Computed values

beta1-ZnPd, [001] axis strained uniaxially by +1.6% | PBE+SOC | density of states within about 0.2 eV of the Fermi level: 0.210 states/eV per atom | mean Fermi velocity: 11.59 10⁵ m/s
hcp rhenium [P63/mmc], (0001) plane strained biaxially by +1.5% | LDA | density of states within about 0.2 eV of the Fermi level: 0.853 states/eV per atom | energy relative to the unstrained cell: 14.28 meV/atom | mean in-plane stress, positive in tension: 10.83 GPa
PtHfSe2Te2 [P2/m] | PBE+D3(BJ) | density of states within about 0.2 eV of the Fermi level: 0.292 states/eV per atom | shear modulus (Hill average): 14.88 GPa | Young's modulus (Hill average): 38.20 GPa | Poisson's ratio (Hill average): 0.284
CaRuO3 [Pm-3m], on the lattice of CaSnO3 | PBE | density of states within about 0.2 eV of the Fermi level: 0.345 states/eV per atom | spin polarisation near the Fermi level: -30.30 % | largest spin moment on one atom: 1.600 μB
NiRuGe4 [R-3m], lattice fixed to that of RuNiSi4 | PBEsol | density of states within about 0.2 eV of the Fermi level: 0.349 states/eV per atom
Pb5C4Ge [R3m] | PW91 | density of states within about 0.2 eV of the Fermi level: 0.196 states/eV per atom
SnGaMo3Zr3 [R3], under 6 GPa pressure | PBEsol | density of states within about 0.2 eV of the Fermi level: 1.080 states/eV per atom
NiPt3GeSi3 [Pm] | PBE | density of states within about 0.2 eV of the Fermi level: 0.307 states/eV per atom
moncheite (platinum ditelluride) | rev-vdW-DF2 | density of states within about 0.2 eV of the Fermi level: 0.419 states/eV per atom | mean Fermi velocity: 5.212 10⁵ m/s
RuZrPb2O6 [R3m], under 8 GPa pressure | revTPSS | density of states within about 0.2 eV of the Fermi level: 0.273 states/eV per atom | spin polarisation near the Fermi level: -97.62 % | largest spin moment on one atom: 1.401 μB
Ni2CoFe3 [Pmmm], under 7.5 GPa pressure | PBEsol | density of states within about 0.2 eV of the Fermi level: 0.900 states/eV per atom | spin polarisation near the Fermi level: -47.13 % | largest spin moment on one atom: 2.566 μB
GaAlSc2P4 [P4/mmm] | PBE+SOC | density of states within about 0.2 eV of the Fermi level: 0.272 states/eV per atom
D023 HfAl3 [I4/mmm], at 10 GPa | LAK | density of states within about 0.2 eV of the Fermi level: 0.257 states/eV per atom
B2 PtSc [Pm-3m] | SCAN | density of states within about 0.2 eV of the Fermi level: 0.468 states/eV per atom | mean Fermi velocity: 9.253 10⁵ m/s
CaSrNb2O6 [P4/mmm] | LDA (remark: doubtful) | density of states within about 0.2 eV of the Fermi level: 0.243 states/eV per atom
TiSSe, isolated sheet, +3% in-plane uniaxial strain perpendicular to the shortest lattice vector, other dimensions fixed | PBEsol | density of states within about 0.2 eV of the Fermi level: 0.226 states/eV per atom | energy relative to the unstrained cell: 5.303 meV/atom | uniaxial stress, positive in tension: 1.954 N/m
Sn2Ba2Se3Te3 [P-6m2], under 2 GPa pressure | LDA (remark: doubtful) | density of states within about 0.2 eV of the Fermi level: 0.325 states/eV per atom
MnGa2Si [Fm-3m], lattice fixed to that of Ni2MnSi | PBE | density of states within about 0.2 eV of the Fermi level: 0.783 states/eV per atom | mean Fermi velocity: 4.126 10⁵ m/s | spin polarisation near the Fermi level: -14.41 % | largest spin moment on one atom: 0.513 μB
Ni2Al5 [I4/mmm], -1.2% uniaxial strain along [110] | LDA | density of states within about 0.2 eV of the Fermi level: 0.313 states/eV per atom | uniaxial stress, positive in tension: -1.852 GPa
Al4TaTi [Amm2], uniaxial ε_[010] = -3%, ε⊥ = 0 | r2SCAN | density of states within about 0.2 eV of the Fermi level: 0.378 states/eV per atom
Co2OTe [P3m1], [11-20] axis strained uniaxially by +1.2% | PBEsol | density of states within about 0.2 eV of the Fermi level: 0.719 states/eV per atom | mean Fermi velocity: 1.858 10⁵ m/s | spin polarisation near the Fermi level: -29.47 % | largest spin moment on one atom: 2.072 μB | energy relative to the unstrained cell: 0.443 meV/atom | uniaxial stress, positive in tension: 0.780 GPa
FeTaSe4, sheet, +2.4% uniaxial strain along a shortest lattice vector | PBE | density of states within about 0.2 eV of the Fermi level: 0.292 states/eV per atom | energy relative to the unstrained cell: 4.822 meV/atom | uniaxial stress, positive in tension: 1.965 N/m
Sr2RuSnO6 [P4/mmm] | SCAN (remark: not the ground state; doubtful: a missing or small moment may come from starting with too little spin, or none) | density of states within about 0.2 eV of the Fermi level: 0.463 states/eV per atom | largest spin moment on one atom: 0.000 μB
Fe5Co4Pd [P4/mmm] | PBEsol | density of states within about 0.2 eV of the Fermi level: 0.753 states/eV per atom | spin polarisation near the Fermi level: -64.09 % | largest spin moment on one atom: 2.843 μB
Co3NiSi4 [R3], on the lattice of Co3PtSi4 | PBEsol | density of states within about 0.2 eV of the Fermi level: 0.420 states/eV per atom
alpha′-FeCo, (001) plane strained biaxially by -2% | r2SCAN+rVV10 | density of states within about 0.2 eV of the Fermi level: 0.355 states/eV per atom | mean Fermi velocity: 6.614 10⁵ m/s | spin polarisation near the Fermi level: -24.29 % | largest spin moment on one atom: 3.014 μB; vs experimental value: unstrained FeCo (Pm-3m): ordered moment = 2.9 μB (for Fe, ordered alloy, neutron diffraction and magnetometer)
L10 iron palladium [P4/mmm] | SCAN | density of states within about 0.2 eV of the Fermi level: 0.562 states/eV per atom | spin polarisation near the Fermi level: -53.63 % | largest spin moment on one atom: 3.161 μB; vs experimental value: ordered moment = 3.01 μB (for Fe, extrapolated from room temperature to 0 K, by neutron diffraction)
PdRh [P4/mmm] | PBEsol | density of states within about 0.2 eV of the Fermi level: 1.767 states/eV per atom | mean Fermi velocity: 3.593 10⁵ m/s
B1 chromium nitride | LDA (remark: not the ground state) | density of states within about 0.2 eV of the Fermi level: 0.867 states/eV per atom | mean Fermi velocity: 3.272 10⁵ m/s | spin polarisation near the Fermi level: 25.26 % | largest spin moment on one atom: 1.437 μB; vs experimental value: ordered moment = 2.4 μB (for Cr, in the orthorhombic phase below the Néel point, by neutron diffraction)
In4N3As [Amm2], -2% biaxial strain in the (010) plane | LAK | density of states within about 0.2 eV of the Fermi level: 0.114 states/eV per atom
WMoO6 [P4/mmm], at 5 GPa | PBE | density of states within about 0.2 eV of the Fermi level: 0.063 states/eV per atom
WNbSi4 [C2/m], [010] axis strained uniaxially by -0.75% | rev-vdW-DF2 | density of states within about 0.2 eV of the Fermi level: 0.266 states/eV per atom